DFT results

Compound & Space group & Case & experimental value & Functional & Volume [Å³ per atom] \\
\hline
MgAuZn2 & Fm-3m & - & - & PBE & 16.1 \\
body-centered cubic Ta & - & +0.8% uniaxial strain along [110] & unstrained Ta (Im-3m): volume 18.06 Å³/atom (diffraction) & SevenNet-l3i5 (machine-learned potential) & 18.3 \\
AgSnF6 & P-1 & -3% biaxial strain in the (001) plane & unstrained AgSnF6 (P-1): volume 14.73 Å³/atom (diffraction) & LDA & 13.0 \\
HgZn2S2Se & P3m1 & - & - & Stillinger-Weber (force field) & 22.6 \\